First-principles data

At the PET-OMat-S (machine-learned potential) level, MoP (P63/mmc) (+1% biaxial strain in the (0001) plane) (remark: without LO-TO splitting) shows a top optical phonon of 432 cm⁻¹. Experimentally, unstrained MoP (P-6m2) has a highest zone-centre phonon of 409 cm⁻¹ (single crystal, Raman at room temperature).
According to PBEsol, Hf<sub>2</sub>TiMoN<sub>2</sub> (Amm2) (remark: without LO-TO splitting) has a top optical phonon of 625 cm⁻¹.
At the PBEsol level, CoMn<sub>2</sub>NbO<sub>6</sub> (P1) (remark: without LO-TO splitting) shows a top optical phonon of 643 cm⁻¹.
At the EAM (force field) level, WPt<sub>4</sub> (I4/m) (remark: without LO-TO splitting) shows a top optical phonon of 145 cm⁻¹.
According to HSE12, ordered SrAgP<sub>0.5</sub>Sb<sub>0.5</sub> (P-6m2) (remark: without LO-TO splitting) has a top optical phonon of 192 cm⁻¹.
According to PBEsol, ordered LaP<sub>0.5</sub>As<sub>0.5</sub> (P4/mmm) (remark: without LO-TO splitting) has a top optical phonon of 194 cm⁻¹.
According to PBEsol, TaMoCo<sub>5</sub>Cu (P4/mmm) (remark: without LO-TO splitting) has a top optical phonon of 267 cm⁻¹.
According to vdW-DF2, HfZr<sub>2</sub>S<sub>2</sub>Se<sub>4</sub> (P3m1) (remark: without LO-TO splitting) has a top optical phonon of 291 cm⁻¹.
At the PET-OMat-S (machine-learned potential) level, Lu<sub>2</sub>ScInN (P4/mmm) (remark: without LO-TO splitting) shows a top optical phonon of 429 cm⁻¹.
At the PBEsol level, Hf<sub>2</sub>ZrMoN<sub>2</sub> (Amm2) (remark: without LO-TO splitting) shows a top optical phonon of 621 cm⁻¹.
At the PET-OMat-S (machine-learned potential) level, CoAgBi<sub>6</sub> (R-3) (remark: without LO-TO splitting) shows a top optical phonon of 186 cm⁻¹.
At the MACE-MPA-0 (machine-learned potential) level, AlB<sub>4</sub>P<sub>4</sub>Sb (Imm2) (remark: without LO-TO splitting) shows a top optical phonon of 525 cm⁻¹.
At the SevenNet-l3i5 (machine-learned potential) level, CaTiPb<sub>2</sub>O<sub>6</sub> (F-43m) (remark: without LO-TO splitting) shows a top optical phonon of 793 cm⁻¹.
According to r²SCAN, Np (P4/nmm) ((001) in-plane biaxial strain of +1%) (remark: without LO-TO splitting) has a top optical phonon of 140 cm⁻¹.
At the r²SCAN level, GdC2 (C2/c) (remark: without LO-TO splitting) shows a top optical phonon of 1711 cm⁻¹.
According to rVV10, C<sub>10</sub>HgMn<sub>2</sub>O<sub>10</sub> (P-1) ((010) in-plane biaxial strain of +3%) (remark: without LO-TO splitting) has a top optical phonon of 2047 cm⁻¹.